Task: estimate the PET-OMat-S (machine-learned potential) result for Y3PS2 (P-3m1) (remark: without LO-TO splitting).
Answer: top zone-centre optical mode 297 cm^-1

Q: What does HISS give for the BiGaO3 (001) surface (#54) (14.9 Å film)?
A: The calculated direct gap Eg,dir is 3.548 eV.

Task: estimate the PBEsol+D3(BJ) result for the (001) surface of Ba2PbF6 (Immm) (19.2 Å film) (remark: doubtful: it includes the strain energy of another functional's geometry).
Answer: E_surf 0.63 J/m^2

Q: What does PBEsol give for Mo substituting for Ta in TaNbCo3Cu (Amm2) (1 in 6)?
A: The substitutional energy is 0.51 eV.

Q: What does optB88-vdW give for Nb (#194)?
A: The DOS near EF (about ±0.4 eV) is 0.892 states/eV per atom.

Q: What does MACE-MPA-0 (machine-learned potential) give for Ba3Ag2Sn2 (C2/m)?
A: The mean atomic volume is 36.6 Å^3/atom.

Q: What does r²SCAN+D4 give for mercury incorporated on the copper sublattice (Hg_Cu) in CuBC4N4 (#215) (1 in 4)?
A: The total spin moment ms of the cell is 1 Bohr magnetons and the largest local spin magnetic moment μ_spin is 0.471 Bohr magnetons.

Q: What does r2SCAN give for a neutral gold vacancy (V_Au) (9-fold site) in SrAu6Ga2 (#12) (36-atom cell)?
A: The DOS near EF (about ±0.4 eV) is 0.321 states/eV per atom.

Task: estimate the r2SCAN result for the Sc4InGeC2 (11-20) surface (#187) (6.6 Å film).
Answer: calculated energy gap 0.00 eV

Task: estimate the PET-OMat-S (machine-learned potential) result for a neutral copper vacancy (V_Cu) in Heusler HfCu2Al (32-atom cell, from the pure elements).
Answer: formation energy 0.76 eV

Task: estimate the PBEsol result for the CsVS2 (100) surface (#15) (10.2 Å film).
Answer: E_surf 0.23 J/m^2

Q: What does r²SCAN+rVV10+SOC give for hafnium incorporated on the zirconium sublattice (Hf_Zr) in Zr3FeAl3Si2 (#189) (11.1% Hf)?
A: The DOS near EF (about ±0.4 eV) is 0.583 states/eV per atom.

Q: What does PBEsol give for the Ag3ZnIn3 (0001) surface (#194) (8.9 Å film) (remark: doubtful)?
A: The DOS near EF (about ±0.2 eV) is 0.334 states/eV per atom.

Task: estimate the r²SCAN+SOC result for the RbSmSe2 (11-20) surface (#166) (4.3 Å film).
Answer: largest local spin magnetic moment μ_spin 5.033 Bohr magnetons

As measured, Cd0.25Zn0.75S (alloy, P63mc) has a band gap of 3.2 eV (film, optical absorption).
Task: estimate the HSE06 result for a neutral S vacancy (site 3 of 4) in CdZn3S4 (Cm) (32-atom cell).
Answer: calculated max. energy gap near EF 2.206 eV and calculated energy separation between the highest filled and lowest empty states 2.206 eV

Q: What does vdW-DF3-opt2 give for a neutral niobium vacancy (V_Nb) in HfNbTe4 (#164) (24-atom cell, from the pure elements)?
A: The formation energy is 2.14 eV.

Q: What does LDA give for the TiSi (010) surface (#63) (9.3 Å film)?
A: The DOS near EF (about ±0.2 eV) is 0.936 states/eV per atom.

Q: What does MS0 give for the InGa4AlSb6 (010) surface (#8) (6.5 Å film)?
A: The calculated direct gap Eg,dir is 1.167 eV.

Task: estimate the HSEsol result for ZrNbPd12Sb2 (#139).
Answer: DOS near EF (about ±0.4 eV) 0.344 states/eV per atom and ΔE_mix vs. P4/mmm ZrPd6Sb and P4/mmm NbPd6Sb -1.581 meV per atom

Task: estimate the r2SCAN result for tungsten incorporated on the vanadium sublattice (W_V) in Nb6VPd (#139) (1 in 4).
Answer: a-axis lattice constant 4.605 Å, length of lattice vector c 12.94 Å, mean distance between the dopant and its 14 nearest neighbours 2.990 Å and relative change in mean atomic volume 0.412 %

Task: estimate the SevenNet-0 (machine-learned potential) result for a neutral Ir-on-Mg antisite in MgFeIr2 (Fm-3m) (32-atom cell, from the pure elements).
Answer: formation energy 1.00 eV

Q: What does PBEsol give for a slab model of the (101) surface of Ti3Ir2Pt (about 11 Å thick ({301} on the underlying tetragonal axes))?
A: The a-axis lattice constant is 2.868 Å, the b-axis lattice constant is 11.15 Å, the nearest-neighbor distance averaged over all atoms is 2.591 Å and the distance between the outermost atomic planes is 9.886 Å.

Q: What does PBEsol give for the Ba3Pt7Ga2 (100) surface (#12) (13.8 Å film)?
A: The workfunction is 3.48 eV.

Task: estimate the PET-OMat-S (machine-learned potential) result for the NiAu4Zn3 (110) surface (#123) (8.8 Å film).
Answer: E_surf 0.78 J/m^2